Computed values

cubic cadmium fluoride, +2% (111) biaxial strain / PBE / lowest optical phonon at the zone centre (negative if imaginary): 175.5 cm⁻¹ / mean electronic relative permittivity: 2.820 / long-wavelength refractive index (mean over directions): 1.679 / birefringence (extraordinary less ordinary index): 0.006 [experiment: unstrained CdF2 (Fm-3m): electronic permittivity 2.4; unstrained CdF2 (fluorite, Fm-3m): refractive index 1.576 (single crystal, at 589 nm)]
BiF3 [Fm-3m] / LDA / lowest optical phonon at the zone centre (negative if imaginary): -128.7 cm⁻¹